Computed values

NbPbC2 [P-3m1]
functional: PET-OMAD-S (machine-learned potential)
elastic constant C11: 186.9 GPa
elastic constant C12: 118.5 GPa
elastic constant C13: 17.50 GPa
elastic constant C33: 271.1 GPa
elastic constant C44: -41.57 GPa

tetrataenite (NiFe), +0.5% uniaxial deformation along [100]
functional: TPSS
density of states within about 0.2 eV of the Fermi level: 0.609 states/eV per atom
mean Fermi velocity: 4.878 10⁵ m/s
spin polarisation near the Fermi level: -38.04 %
largest spin moment on one atom: 2.590 μB
experiment: unstrained Fe0.5Ni0.5 (alloy, Fm-3m): ordered moment 2.54 μB (single crystal, for Fe, 300 K, disordered, neutron scattering)

NbSi3CGe3 [R3m]
functional: PET-OMat-S (machine-learned potential)
formation energy: 0.33 eV per atom

CdO [F-43m]
functional: GGA-PBE
shear modulus (Hill average): 18.10 GPa
Young's modulus (Hill average): 51.03 GPa
elastic constant C11: 104.3 GPa
elastic constant C12: 88.56 GPa
elastic constant C44: 31.25 GPa

AlB7N8 [Cm], pressurized to 2 GPa
functional: vdW-DF-C09
remark: doubtful
hole mass (harmonic mean over directions): 1.080 m_e

KMgBi [P4/nmm]
functional: PBEsol+SOC
calculated band gap: 0.00 eV
experiment: band gap 0.02 eV (single crystal, 5.2 K, scanning tunnelling spectroscopy)

In2Ga3As5 [C2], -1.2% uniaxial deformation along [100]
functional: PBE+D3
energy relative to the unstrained cell: 0.810 meV/atom
uniaxial stress, positive in tension: -0.870 GPa

SnSiGe2 [R3m], ε_biax = +3% in the (0001) plane
functional: SCAN
calculated band gap: 0.00 eV

YNbO4 [P2/c], ε_biax = +2.4% in the (001) plane
functional: PBE0@PBE
calculated band gap: 6.08 eV
experiment: unstrained YNbO4 (monoclinic fergusonite, C2/c): band gap 4.56 eV (powder, 300 K, diffuse reflectance)

PtSe2, two-dimensional (2D) nanosheet, ε_biax = -1.5% in plane
functional: GGA-PBE
electron affinity: 4.25 eV

WMoP2Br2 [P-6m2], pressurized to 4 GPa
functional: r2SCAN+rVV10
density of states within about 0.2 eV of the Fermi level: 0.822 states/eV per atom

FeNiB2 [Amm2], ε_biax = -1.5% in the (001) plane
functional: GGA-PBEsol
remark: doubtful
energy relative to the unstrained cell: 5.790 meV/atom